GGA-PBE predicts that Mo6AlSi in Pm-3 has a mean atomic volume of 15.1 Å³ per atom. PBE+D4 gives B4P2AsSb in No. 160 a mean atomic volume of 13.5 Å³ per atom. DFT-LDA predicts that GaCdInO4 in R3m has a mean atomic volume of 12.4 Å³ per atom. GGA-PBE predicts that LaLuSc2O6 in No. 6 has a mean atomic volume of 13.7 Å³ per atom. PET-OMat-S (machine-learned potential) predicts that Cd3HgZn2S6 in No. 8 (uniaxial strain ∥ [100]: -1.2%) has a mean atomic volume of 24.1 Å³ per atom. PET-OMat-S (machine-learned potential) gives ordered Ta0.5Nb0.5C in No. 166 a mean atomic volume of 11.3 Å³ per atom. GGA-PBEsol gives Ba2FeSnO6 in Fm-3m a mean atomic volume of 13.1 Å³ per atom. GGA-PBEsol gives Ta3Ga in No. 65 a mean atomic volume of 17.1 Å³ per atom. PET-OMat-S (machine-learned potential) gives HfHg2 in Fd-3m a mean atomic volume of 21.8 Å³ per atom. PBE+D3(BJ) gives SbNbCl8 in No. 65 a mean atomic volume of 26.9 Å³ per atom. PET-OMat-S (machine-learned potential) gives monoclinic ZrO2 in No. 14 a mean atomic volume of 12.0 Å³ per atom. When it is measured, the volume is 11.73 Å³/atom (298 K, diffraction). GGA-PBE gives TaNb3As2P2 in No. 8 a mean atomic volume of 16.9 Å³ per atom. r²SCAN predicts that cubic RbPbCl3 (under 0.5 GPa) has a mean atomic volume of 35.3 Å³ per atom. GGA-PBE predicts that zinc-blende SiGe in F-43m (-1.5% biaxial strain in the (001) plane) has a mean atomic volume of 21.6 Å³ per atom. GGA-PBEsol gives In4Ga3Sb6As in R3m a mean atomic volume of 31.1 Å³ per atom. GGA-PBEsol gives Cd2LaTaN4 in No. 119 (under 3 GPa) a mean atomic volume of 13.7 Å³ per atom. GGA-PBE predicts that SrPbZr2O6 in No. 25 (under 2.5 GPa) has a mean atomic volume of 14.5 Å³ per atom. AM05 gives Mg3ZnGe2O8 in No. 166 a mean atomic volume of 10.3 Å³ per atom. r²SCAN predicts that modified-fluorite RuO2 has a mean atomic volume of 9.4 Å³ per atom. In experiments on RuO2 (P42/mnm), the volume is 10.46 Å³/atom (diffraction). PET-OMat-S+D3(BJ) (machine-learned potential) gives thortveitite (Sc2Si2O7) in C2/m a mean atomic volume of 11.6 Å³ per atom. When it is measured, the volume is 11.47 Å³/atom (diffraction). GFN1-xTB (tight binding) gives ordered W0.2Mo0.8S2 in No. 8 (+1% isotropic strain within the (100) plane) a mean atomic volume of 17.7 Å³ per atom. EDIP (force field) gives 4H-SiC (+2% isotropic strain within the (11-20) plane) a mean atomic volume of 10.7 Å³ per atom. As measured, unstrained SiC (R3m) has a volume of 10.35 Å³/atom (diffraction). PET-OMat-S+D3(BJ) (machine-learned potential) gives AlN in Fm-3m a mean atomic volume of 8.2 Å³ per atom. As measured, AlN (P63mc) has a volume of 10.43 Å³/atom (diffraction). MACE-MPA-0 (machine-learned potential) gives ScGe2TaO6 in No. 225 (under 3 GPa) a mean atomic volume of 13.0 Å³ per atom.